Computed values

CoMn₂Ge [F4̄3m, cubic] by LDA -> cell volume per atom 11.0 Å^3/atom
Ni₅TiP [P4/mmm, tetragonal] by TPSS -> electronic density of states near the Fermi level (within about 0.2 eV) 0.520 states/eV per atom
InZnLaCa [F4̄3m, cubic] by r2SCAN+SOC -> formation enthalpy -0.49 eV atom⁻¹
Cu₄Ti₃ [I4/mmm, tetragonal], +1% biaxial strain in the (001) plane by EAM (force field) -> cell volume per atom 14.5 Å^3/atom; vs observed: unstrained Cu4Ti3 (I4/mmm): volume = 13.86 Å³/atom (diffraction)
HgSiSe [Pmn2₁, orthorhombic] by LDA -> cell volume per atom 21.1 Å^3/atom
Al₂Ga₃AsSb₄ [R3m, rhombohedral], -1.6% uniaxial strain along [0001] by PET-MAD-S 1.6 (machine-learned potential) (remark: without LO-TO splitting) -> highest-frequency Γ mode without LO–TO splitting 333 cm-1
In₂BAl₂Sb₅ [Imm2, orthorhombic] by r2SCAN (remark: without LO-TO splitting) -> highest-frequency Γ mode without LO–TO splitting 533 cm-1
SnHf₂S₄Se₂ [Cm, monoclinic] by r2SCAN+D3(BJ) (remark: doubtful) -> direction-averaged hole mass mh (harmonic mean) 1.077 m₀
In₄SbP₃ [Cm, monoclinic] by r2SCAN -> cell volume per atom 27.9 Å^3/atom
BiPbO₂F [P2₁/m, monoclinic] by r2SCAN -> calculated minimum direct band gap 2.870 eV
PtRh₂ScB [P4/mmm, tetragonal] by rev-vdW-DF2 -> electronic density of states near the Fermi level (within about 0.2 eV) 0.062 states/eV per atom, Hill-averaged shear modulus GH 87.94 GPa, Young's modulus (Voigt–Reuss–Hill average) 231.2 GPa, elastic stiffness constant C11 366.7 GPa, elastic stiffness constant C12 131.3 GPa, elastic stiffness constant C13 115.6 GPa
Zn₂CuSi [Pmm2, orthorhombic] by LDA -> electronic density of states near the Fermi level (within about 0.2 eV) 0.295 states/eV per atom, Fermi-surface average of vF 9.501 10⁵ m/s
hcp silver, -1% biaxial strain in the (11-20) plane by GFN1-xTB (tight binding) (remark: without LO-TO splitting) -> highest-frequency Γ mode without LO–TO splitting 168 cm-1
CdSbS₂Br [C2/m, monoclinic] by PET-OMat-S+D3(BJ) (machine-learned potential) -> cell volume per atom 24.1 Å^3/atom; vs observed: volume = 24.56 Å³/atom (293 K, diffraction)
full-Heusler Co₂TiGe, -1% biaxial strain in the (110) plane by PBEsol (remark: without LO-TO splitting) -> highest-frequency Γ mode without LO–TO splitting 269 cm-1
niggliite (SnPt), -0.75% biaxial strain in the (0001) plane by SG4 (remark: without LO-TO splitting) -> highest-frequency Γ mode without LO–TO splitting 192 cm-1